Q: What does DFT (PBEsol) give for Hf3RhCo2Al3 (space group No. 157)?
A: The DOS near E_F (about ±0.4 eV) is 0.664 states/eV per atom.

Task: estimate the DFT (PBEsol) result for the In(Pd)^{×} defect in Sc4Pd2CuIn (space group No. 166) (32 atoms per supercell).
Answer: DOS near E_F (about ±0.4 eV) 0.770 states/eV per atom

Q: What does vdW-DF give for LiRhF6 (space group No. 148)?
A: The DOS near E_F (about ±0.4 eV) is 0.516 states/eV per atom, the spin polarization around the Fermi energy is -81.61 % and the maximum local spin moment is 1.090 Bohr magnetons.

Task: estimate the TM result for the Cu(Mn) defect in Cu2Sb-type MnAlGe (space group No. 129) (1/8 substitution).
Answer: DOS near E_F (about ±0.4 eV) 0.384 states/eV per atom, spin polarization around the Fermi energy 0.88 %, total spin magnetic moment of the cell 14.2 Bohr magnetons and maximum local spin moment 2.247 Bohr magnetons

Q: What does DFT (r2SCAN) give for the Sb(Bi) defect in Nb5Bi (space group No. 12) (1/4 substitution)?
A: The DOS near E_F (about ±0.4 eV) is 0.759 states/eV per atom.

Q: What does BEEF-vdW give for La3TiAl2O9 (space group No. 65)?
A: The DOS near E_F (about ±0.4 eV) is 0.449 states/eV per atom, the spin polarization around the Fermi energy is 21.15 % and the maximum local spin moment is 0.658 Bohr magnetons.

Task: estimate the DFT (r2SCAN) result for the C(i)^{×} defect in NbPt6In (space group No. 123) (32 atoms per supercell).
Answer: DOS near E_F (about ±0.4 eV) 0.573 states/eV per atom

Q: What does DFT (PBEsol) give for the Rh(Ir)^{×} defect (site 2 of 2) in MoIr6Rh (space group No. 187) (24 atoms per supercell)?
A: The DOS near E_F (about ±0.4 eV) is 0.990 states/eV per atom.

Q: What does revTPSS give for LaYAl2 (space group No. 139)?
A: The DOS near E_F (about ±0.4 eV) is 0.451 states/eV per atom.

Q: What does hybrid DFT (HSE06) give for ScIr2In (space group Fm-3m) (remark: doubtful: the average over energy may be far from the value at the Fermi level itself, and can even change the other way)?
A: The DOS near E_F (about ±0.4 eV) is 0.172 states/eV per atom.

Task: estimate the HSEsol result for PdNi3Se6 (space group No. 146).
Answer: DOS near E_F (about ±0.4 eV) 0.424 states/eV per atom

Q: What does DFT (r2SCAN) give for the V(La)^{×} defect in LaYP2 (space group No. 166) (28 atoms per supercell)?
A: The DOS near E_F (about ±0.4 eV) is 0.423 states/eV per atom.

Task: estimate the DFT (r2SCAN) result for a neutral Mo vacancy (next to 3 Mo and 11 V) in V13Mo3 (space group Amm2) (32-atom cell).
Answer: DOS near E_F (about ±0.4 eV) 1.292 states/eV per atom

Task: estimate the hybrid DFT (HSE06) result for the Pb(In) defect (next to 2 Ir) in BaIrIn4 (space group No. 51) (1/16 substitution).
Answer: DOS near E_F (about ±0.4 eV) 0.234 states/eV per atom

Task: estimate the DFT (PBEsol) result for Zr4Mo3WSi4 (space group No. 12).
Answer: DOS near E_F (about ±0.4 eV) 0.559 states/eV per atom and energy of mixing ΔE_mix (reference states: ZrMoSi and ZrWSi, both in space group I4/mmm) -0.225 meV/atom

Q: What does DFT (r2SCAN) give for the V(Ge)^{×} defect (next to 1 Pd and 3 Pt) in PtPdGe4 (space group No. 166) (24 atoms per supercell)?
A: The DOS near E_F (about ±0.4 eV) is 0.365 states/eV per atom.

Task: estimate the HSE06+D3(BJ) result for the Sb(Nb) defect in 1T-NbSe2 (1/9 substitution).
Answer: DOS near E_F (about ±0.4 eV) 0.300 states/eV per atom

Measurements on Co2B (tetragonal CuAl2-type, I4/mcm) find an ordered moment of 0.8 μB (for Co).
Task: estimate the optB88-vdW result for Co2B (space group No. 139).
Answer: DOS near E_F (about ±0.4 eV) 1.244 states/eV per atom, spin polarization around the Fermi energy -35.72 % and maximum local spin moment 0.614 Bohr magnetons

Q: What does optB88-vdW give for Ba2Zn4AlSn3 (space group No. 115)?
A: The DOS near E_F (about ±0.4 eV) is 0.299 states/eV per atom.

Task: estimate the DFT (r2SCAN) result for the H(i)^{×} defect in VPd5Au2 (space group No. 139) (32 atoms per supercell) (remark: doubtful: the cells may be in different spin or electronic states, so their differences needn't come from the stated change).
Answer: DOS near E_F (about ±0.4 eV) 0.712 states/eV per atom

Q: What does AM05 give for Sn substituting for In in Pd2InO4 (space group C2/c) (1 in 4)?
A: The DOS near E_F (about ±0.4 eV) is 0.222 states/eV per atom.

Q: What does HISS give for Nb2Pd (space group Fmmm)?
A: The DOS near E_F (about ±0.4 eV) is 0.570 states/eV per atom.

Q: What does r2SCAN+SOC give for the As(Ge) defect in Ta6AlGe (space group No. 200) (1/4 substitution)?
A: The DOS near E_F (about ±0.4 eV) is 0.977 states/eV per atom.

Task: estimate the DFT (LDA) result for the V(In)^{×} defect (site 1 of 5) in In5N2As2Sb (space group No. 8) (30 atoms per supercell).
Answer: DOS near E_F (about ±0.4 eV) 0.284 states/eV per atom

Q: What does vdW-DF2 give for La2Ru2GeSi (space group No. 99)?
A: The DOS near E_F (about ±0.4 eV) is 0.701 states/eV per atom.

Q: What does SCAN give for the Hf(Ti) defect (next to 2 C and 4 N) in Ti3Nb2CN4 (space group No. 12) (16.7% Hf substitution) (remark: doubtful: the cells may differ in a second way, such as a distortion that only some of them made, so their differences needn't come from the stated change)?
A: The DOS near E_F (about ±0.4 eV) is 0.333 states/eV per atom.

Task: estimate the GAM result for the Zr(Ti) defect (site 2 of 2) in Ti2MoAl5 (space group No. 123) (1/8 substitution).
Answer: DOS near E_F (about ±0.4 eV) 0.739 states/eV per atom

Task: estimate the DFT (r2SCAN) result for As substituting for Rh in CrRh3 (space group Pm-3m) (1 in 24) (remark: doubtful).
Answer: DOS near E_F (about ±0.4 eV) 0.957 states/eV per atom, spin polarization around the Fermi energy 28.60 % and maximum local spin moment 2.853 Bohr magnetons

Q: What does HLE17 give for a neutral Pt vacancy in Mg3Y3Pt2Al (space group P31m) (54-atom cell)?
A: The DOS near E_F (about ±0.4 eV) is 0.735 states/eV per atom.

Q: What does hybrid DFT (HSE06) give for the Hg(In) defect in Au4InSn2 (space group No. 55) (1/4 substitution) (remark: doubtful)?
A: The DOS near E_F (about ±0.4 eV) is 0.258 states/eV per atom.

Task: estimate the MS-PBEl result for the Br(Te) defect in Zr6RuTe2 (space group No. 157) (1/6 substitution).
Answer: DOS near E_F (about ±0.4 eV) 0.783 states/eV per atom

Q: What does DFT (PBEsol) give for Ti3Ru8Al5 (space group No. 107)?
A: The DOS near E_F (about ±0.4 eV) is 0.683 states/eV per atom.